{"compound": "trigonal Al2 C2 Cr3 Ti1", "space_group": "P3m1", "method": "GGA-PBE", "V/N [Å³/atom]": 11.8}
{"compound": "cubic Lu1 Ni4 Sn1", "space_group": "F4̄3m", "system": "(001) biaxial strain, ε = +1.5%", "method": "CHGNet 0.3.0 (machine-learned potential)", "V/N [Å³/atom]": 14.3, "experiment": "unstrained Lu1 Ni4 Sn1 (F-43m): volume = 14.18 Å³/atom (diffraction)"}
{"compound": "trigonal As3 Ga1 In2", "space_group": "P3m1", "method": "PBE+D3(BJ)", "V/N [Å³/atom]": 26.9}
{"compound": "rhombohedral Cd1 Te2 Zn1", "space_group": "R3m", "method": "PBE+D3", "V/N [Å³/atom]": 31.8}